Calculated properties

Q: What does HSE06 give for rhombohedral OsFrF₆ in R3̄m, no. 166 (+1% equibiaxial strain in (101̄0))?
A: The theoretical band gap Eg is 3.73 eV.

Task: estimate the GW (G0W0 from HSE06) result for Ba2AlBiO6 in Fm-3m.
Answer: theoretical band gap Eg 2.04 eV

Q: What does r2SCAN give for monoclinic CoTe₅ in P2/m, no. 10 (external pressure of 2 GPa)?
A: The mean atomic volume is 27.5 Å3/atom.

Task: estimate the MACE-MPA-0+D3(BJ) (machine-learned potential) result for monoclinic Ga₃InSb₂As₂ in Pm, no. 6.
Answer: mean atomic volume 27.2 Å3/atom

Q: What does PBEsol give for monoclinic Ga₃Tl₂P₃S₃ in Pm, no. 6?
A: The enthalpy of formation is -0.27 eV atom⁻¹.

Task: estimate the PBEsol result for Sc2In2YN5 in R3m.
Answer: electron effective mass m* 0.55 mₑ

Q: What does PET-OMat-S (machine-learned potential) give for tetragonal AlNiCo₂ in P4/mmm, no. 123 (remark: without LO-TO splitting)?
A: The highest-frequency Γ mode without LO–TO splitting is 341 cm^-1.

Task: estimate the PET-MAD-S 1.6 (machine-learned potential) result for hexagonal PbTe in P6₃/mmc, no. 194.
Answer: mean atomic volume 35.5 Å3/atom
As measured, PbTe (Fm-3m) has a volume of 33.73 Å³/atom (diffraction).

Task: estimate the GFN1-xTB (tight binding) result for tetragonal GeSi₃ in I4̄2d, no. 122 (ε_[100] = +3%, uniaxial) (remark: without LO-TO splitting).
Answer: highest-frequency Γ mode without LO–TO splitting 425 cm^-1
Experiment gives Si0.75Ge0.25 (diamond-type random alloy, Fd-3m) a highest zone-centre phonon of 502 cm⁻¹ (film, 300 K, Raman scattering).

Q: What does HSE12s give for cubic double perovskite MnSr₂TeO₆ (remark: not the ground state)?
A: The magnetic moment is 0.50 μB per atom.

Task: estimate the r2SCAN result for orthorhombic Tl₄Hg₂ClF₃ in C222, no. 21.
Answer: mean atomic volume 27.3 Å3/atom

Q: What does PBEsol give for tetragonal Ti₂AuAs₃ in P4̄m2, no. 115?
A: The lowest optical phonon frequency at Γ (imaginary shown as negative) is 65.37 cm^-1.

Task: estimate the HSE06 result for monoclinic K₄H₂ClBr in P2/m, no. 10 (+3% (001) biaxial strain, out-of-plane dimension fixed) (remark: without LO-TO splitting).
Answer: highest-frequency Γ mode without LO–TO splitting 561 cm^-1

Q: What does r2SCAN give for tetragonal SnHg₂GeAs₄ in I4̄, no. 82 (remark: without LO-TO splitting)?
A: The highest-frequency Γ mode without LO–TO splitting is 249 cm^-1.

Task: estimate the rVV10 result for SO3 in P21/c (+2.25% biaxial strain in the (001) plane) (remark: without LO-TO splitting).
Answer: highest-frequency Γ mode without LO–TO splitting 1427 cm^-1

Task: estimate the HSE06 result for tetragonal ZrHfSi₂O₈ in I4̄m2, no. 119.
Answer: theoretical band gap Eg 6.54 eV

Q: What does MACE-MPA-0 (machine-learned potential) give for tetragonal AlIr₄Ti₅ in P4/mmm, no. 123 (remark: doubtful: the cell is unstable against strain in DFT)?
A: The elastic tensor component C11 is 130.3 GPa, the elastic tensor component C12 is 218.0 GPa, the elastic tensor component C13 is 150.6 GPa, the elastic tensor component C33 is 256.9 GPa and the elastic tensor component C44 is 67.82 GPa.

Task: estimate the HISS+SOC result for BaSrPb4Te6 in C2/m (-3.6% uniaxial strain along [010], other dimensions held) (remark: doubtful: the step to a band edge, which was taken from another method's bands, may not hold here).
Answer: theoretical band gap Eg 1.00 eV

Task: estimate the TM result for trigonal Ta₂SrBa₃Se₉ in P3̄m1, no. 164.
Answer: theoretical band gap Eg 0.28 eV

Task: estimate the PBEsol result for tetragonal AlGa₄Sb₅ in I4̄m2, no. 119.
Answer: mean atomic volume 28.7 Å3/atom

Q: What does r2SCAN give for HfTaNbC2 in Imm2 (+2% biaxial strain in the (001) plane)?
A: The lattice parameter a is 3.281 Å, the b-axis lattice constant is 4.440 Å, the cell length c is 9.714 Å, the ρ is 11.18 g/cm³, the average nearest-neighbor distance is 2.206 Å and the shortest Ta nearest-neighbour distance is 2.177 Å.

Q: What does rMS-RPBEl give for monoclinic BaGeAs₂O₈ in C2/m, no. 12 (-2% equibiaxial strain in (001))?
A: The strain energy is 7.352 meV/atom and the average in-plane stress (tensile positive) is -3.559 GPa.

Q: What does HSE06 give for orthorhombic Ba₄SSe₃ in Cmmm, no. 65 (-1.2% equibiaxial strain in (100))?
A: The theoretical band gap Eg is 2.83 eV.

Task: estimate the PET-OMat-S (machine-learned potential) result for orthorhombic Bi₃Au₂CuCa₆ in Immm, no. 71.
Answer: enthalpy of formation -0.70 eV atom⁻¹

Task: estimate the r2SCAN result for L10 PtV (+3% equibiaxial strain in (100)).
Answer: mean density of states in a window of roughly ±0.2 eV centred on EF 0.692 states/eV per atom, average vF 4.584 10⁵ m/s, strain energy 44.97 meV/atom and average in-plane stress (tensile positive) 16.15 GPa

Q: What does PET-OMat-S (machine-learned potential) give for Pb4CdSe5 in I4/m?
A: The mean atomic volume is 28.8 Å3/atom.

Task: estimate the HSE06 result for La4Ga2SiGe5 in C2 (remark: doubtful: the cell and its end members may not have kept one structure).
Answer: mixing enthalpy with respect to Imm2 La₂GaSi₃ and Imm2 La₂GaGe₃ -0.616 meV/atom

Q: What does AM05 give for Hf4ZnC2P in P-6m2?
A: The enthalpy of formation is -0.86 eV atom⁻¹.

Task: estimate the r2SCAN0 result for Cd4ZnS3Se2 in Imm2.
Answer: theoretical direct band gap 2.670 eV

Q: What does HSE06 give for hexagonal V₃HfB₈ in P6/mmm, no. 191 (remark: doubtful: it includes the strain energy of another functional's geometry)?
A: The enthalpy of formation is -0.85 eV atom⁻¹.

Task: estimate the PBEsol result for half-Heusler HfIrBi in F-43m.
Answer: mean atomic volume 21.7 Å3/atom

Task: estimate the PBEsol result for orthorhombic Al₂TaTi in Pmmm, no. 47 (remark: without LO-TO splitting).
Answer: highest-frequency Γ mode without LO–TO splitting 321 cm^-1